First-principles data

rhombohedral PbGeTe2 (R3m, No. 160) by r2SCAN+rVV10 => V/N 30.4 Å3/atom
monoclinic Li3Be2PO4F4 (C2, No. 5), treated as non-magnetic by r2SCAN => V/N 9.2 Å3/atom
Co2NbSi (P21/m) by r2SCAN => V/N 12.7 Å3/atom
monoclinic GeSi2N4 (P2_1/m, No. 11) by r2SCAN => V/N 11.0 Å3/atom
monoclinic Sn2CaBaSb4 (P2_1/m, No. 11) by r2SCAN => V/N 34.2 Å3/atom
monoclinic ScCu5O4 (P2_1/c, No. 14) by r2SCAN => V/N 13.0 Å3/atom
orthorhombic CdK4O3 (Imm2, No. 44) by r2SCAN+rVV10 => V/N 20.2 Å3/atom
tetragonal Y2Ge2VN5 (P-42_1m, No. 113), treated as non-magnetic by r2SCAN => V/N 14.7 Å3/atom
CoPt2Te4 (P-3m1) by r2SCAN+rVV10 => V/N 24.0 Å3/atom
monoclinic Sn3S5 (C2/m, No. 12) by r2SCAN+rVV10 => V/N 24.3 Å3/atom
triclinic Nb4Sr6O15 (P-1, No. 2) by r2SCAN => V/N 13.8 Å3/atom
triclinic Tc7Nb11O52 (P1, No. 1) by r2SCAN => V/N 17.3 Å3/atom
orthorhombic Mo3InN5 (Cmcm, No. 63) by r2SCAN => V/N 11.2 Å3/atom
monoclinic Ni3Ca6NaO12 (C2, No. 5) by r2SCANh => V/N 11.3 Å3/atom
monoclinic GaSc2Fe4MnY8O24 (Cc, No. 9) by r2SCAN => V/N 11.4 Å3/atom
monoclinic BiMo2O10 (P2_1/m, No. 11) by r2SCAN+rVV10 => V/N 14.1 Å3/atom; vs measured: volume 14.95 Å³/atom (diffraction)
Fe8Ti3O16 (P-1) by r2SCAN+U => V/N 11.3 Å3/atom
tetragonal W2PdBeO8 (P4_2/m, No. 84) by r2SCAN => V/N 21.5 Å3/atom
monoclinic SnCr2O5 (Cc, No. 9) by r2SCAN+U+rVV10 => V/N 10.8 Å3/atom
monoclinic Sc2Mg2O5 (C2/m, No. 12) by r2SCAN => V/N 11.1 Å3/atom
tetragonal Nb6MnO4 (P4/mmm, No. 123) by r2SCAN => V/N 13.4 Å3/atom
orthorhombic ZrInMgN3 (Imm2, No. 44) by r2SCAN => V/N 11.8 Å3/atom
monoclinic SnZnCuCrVMg (C2/m, No. 12) by r2SCAN => V/N 16.1 Å3/atom
orthorhombic Ca3O2 (Cmcm, No. 63) by r2SCAN => V/N 20.2 Å3/atom